DFT-r2SCAN predicts that tetragonal Ag6GeO8Se [I41/amd] has a V/N of 14 Å3/atom.
r2SCAN+rVV10 predicts that monoclinic bismuth sulfide (BiS2) [C2/m] has a V/N of 27 Å3/atom.
r2SCAN+rVV10 gives Ag2CuVTe4 [P-42m] a V/N of 29 Å3/atom.
r2SCAN+rVV10 gives tetragonal silver zinc gallium telluride (AgZn2GaTe4) [I-42m] a V/N of 29 Å3/atom.
r2SCAN+rVV10 gives rhombohedral Ga4CdSb4Se [R3m] a V/N of 28 Å3/atom.
DFT-r2SCAN predicts that orthorhombic copper scandium zirconium sulfide (CuScZrS4) [Imma] has a V/N of 20 Å3/atom.
DFT-r2SCAN predicts that cubic Cu3PO4 [P-43m] has a V/N of 11 Å3/atom.
DFT-r2SCAN predicts that monoclinic tin vanadium oxide (SnV4O12) [C2] has a V/N of 15 Å3/atom.
r2SCAN+U gives monoclinic Co3BO7P [Cm] a V/N of 11 Å3/atom. As measured, it has a volume of 11.00 Å³/atom (diffraction).
r2SCAN+U predicts that rhombohedral magnesium manganese tin oxide (MgMn2SnO6) [R3] has a V/N of 11 Å3/atom.
r2SCAN+rVV10 predicts that cubic mercury zinc sulfide (Hg3ZnS4) [P-43m] has a V/N of 24 Å3/atom.
DFT-r2SCAN predicts that D03 Mn3Si has a V/N of 11 Å3/atom. In the lab, it shows a volume of 11.71 Å³/atom (diffraction).